DFT results

crystal & symmetry & case & theory & calculated E$_g$ [eV] & observed \\
\hline
Sr2HfSnO6 & P4/mmm & at 6 GPa & DFT-LDA & 4.21 & - \\
ScGe$_2$SbTe$_5$ & P3m1 & - & DFT-LDA & 0.40 & - \\
ZrSnSSe3 & P3m1 & +1% biaxial strain in the (0001) plane & HSE06@PBE & 1.21 & - \\
InGa$_3$Al$_2$N$_6$ & Cm & uniaxial [010] strain of +2% & DFT (PBEsol) & 1.80 & - \\
AlN (aluminum nitride) & Fm$\bar{3}$m & (111) in-plane biaxial strain of +0.8% & HSE06 hybrid DFT & 5.98 & unstrained AlN (2H wurtzite, P63mc): band gap 6.3 eV (direct) \\
wurtzite InP & P63mc & - & WC & 0.56 & InP (P63mc): band gap 1.42 eV (nanostructure, 300 K, photoluminescence) \\
monoclinic NiP2 & C2/c & - & DFT-LDA & 0.23 & band gap 0.5 eV (monoclinic, polycrystal, thermal gap, extrapolated to 0 K, resistivity versus temperature) \\
Li$_3$PS$_4$ (lithium orthothiophosphate) & I$\bar{4}$2m & uniaxial [110] strain of +2% & HSE06@PBE & 3.95 & - \\
GaSe (gallium(II) selenide) & - & 2D slab & r2SCAN meta-GGA & 2.34 & - \\
K$_2$TaNbO$_6$ & P4/mmm & - & DFT (PBE) & 1.56 & KTa0.5Nb0.5O3 (alloy): band gap 3.6 eV \\
wolframite nickel(II) tungstate & - & uniaxially strained by -3.6% along [001], zero transverse strain & HSE06 hybrid DFT & 3.26 & unstrained NiWO4 (wolframite, P2/c): band gap 2.97 eV \\
CuPt-ordered InGaP$_2$ & - & - & PBE0 & 2.21 & band gap 1.8 eV (spontaneously ordered sample, approximate value) \\
smithsonite (zinc carbonate) & R$\bar{3}$c & uniaxial [0001] strain of -2.4% & AM05 & 3.83 & - \\
InOF (indium oxyfluoride) & Fddd & (010) in-plane biaxial strain of -0.75% & GLLB-SC & 3.34 & - \\
Y$_2$Sc$_2$AlIn$_3$N$_8$ & P2 & uniaxial [001] strain of +1.5% & DFT (PBE) & 1.07 & - \\
LiBiTeO6 & Imma & +1.5% biaxial strain in the (001) plane, other dimensions held & r2SCAN meta-GGA & 0.54 & - \\
Fe$_3$Co$_{10}$Pt & P3m1 & (0001) in-plane biaxial strain of +2% & DFT (PBEsol) & 0.00 & - \\
CoRu & P4/nmm & - & WC & 0.00 & - \\
SrLaInO$_4$ & I4mm & - & HSE06 hybrid DFT & 4.37 & - \\
PdIr$_3$GeSi & Pmma & - & DFT (PBEsol) & 0.00 & - \\
VSSe & P$\bar{6}$m2 & magnetic moments reversed on every other (0001) plane & vdW-DF-cx & 0.00 & - \\
TaAsBr & P$\bar{6}$m2 & - & DFT-LDA & 0.00 & - \\
BeSeO$_4$ (beryllium selenate) & I$\bar{4}$ & keeping the BeSO$_4$ lattice & DFT (PBEsol) & 4.13 & - \\
zinc blende aluminum arsenide & - & - & GW (G0W0 from LDA) & 1.90 & band gap 2.17 eV (298 K) \\